We ran MS2 on diamond-cubic Ge in Fd-3m, #227 (under 4.5 GPa pressure) and found that its calculated smallest direct gap is 0.983 eV.

When GaIn3P4 in P-4m2, #115 is calculated with HSEsol, the calculated smallest direct gap is 1.540 eV. Measurements on In0.75Ga0.25P (P63mc) find a band gap of 1.6 eV (nanostructure, 10 K, photoluminescence assigned to band-to-band emission).

We ran PBE0@PBE on SeTeZn2 in P-4m2, #115 (under biaxial strain of -1.2% in the (001) plane) and found that its calculated smallest direct gap is 2.592 eV. In the lab, unstrained ZnSe0.5Te0.5 (alloy, F-43m) shows a band gap of 2.3 eV.

When LuRbS2 in R-3m, #166 (in the RbLaS2 lattice) is calculated with r2SCAN, the calculated smallest direct gap is 3.392 eV.

We ran LAK on zinc-blende CdTe (under biaxial strain of -1% in the (001) plane) and found that its calculated smallest direct gap is 1.113 eV. Experiment gives unstrained CdTe (F-43m) a band gap of 1.5 eV (single crystal, 300 K, photoacoustic absorption edge).

We ran HSEsol on AsIn2P in P-4m2, #115 and found that its calculated smallest direct gap is 0.824 eV.

When rock-salt CaS in Fm-3m, #225 is calculated with PBE, the calculated smallest direct gap is 3.211 eV. When CaS (Fm-3m) is measured, the smallest direct gap is 5.3 eV.

When zinc-blende SZn in F-43m, #216 (+1% [111] uniaxial strain, lateral dimensions fixed) is calculated with HSE06@PBE, the calculated smallest direct gap is 3.327 eV. When unstrained SZn (sphalerite, F-43m) is measured, the band gap is 3.6 eV (at Γ).

We ran HSE06 on tetragonal PbTiO3 in P4mm and found that its calculated smallest direct gap is 3.957 eV.

We ran HSE06@PBE on KZnP in P-6m2 (on the lattice of KZnAs) and found that its calculated smallest direct gap is 1.494 eV.

We ran HSE06@PBE on zinc-blende GaP in F-43m, #216 (under 1 GPa pressure) and found that its calculated smallest direct gap is 2.911 eV. Measurements on GaP (F-43m) at ambient pressure find a smallest direct gap of 2.88 eV (0 K, optical absorption).

We ran B3LYP on zinc-blende BeSe and found that its calculated smallest direct gap is 6.089 eV. Experimentally, it has a smallest direct gap of 5.5 eV (zincblende, direct gap at zone centre).

We ran HSE06@PBE on AlBP2 in P3m1, #156 and found that its calculated smallest direct gap is 2.107 eV.

When NaInSe2 in R-3m (+2.4% biaxial strain in the (0001) plane) is calculated with PBEsol, the calculated smallest direct gap is 1.094 eV.

We ran GW (G₀W₀@PBEsol) on Al2AsSb in P-4m2, #115 (under 2 GPa pressure) and found that its calculated smallest direct gap is 1.254 eV.

We ran PBE on AlAs in F-43m, #216 (in the AlP lattice) and found that its calculated smallest direct gap is 2.962 eV. Experimentally, unstrained AlAs (F-43m) has a smallest direct gap of 3.13 eV.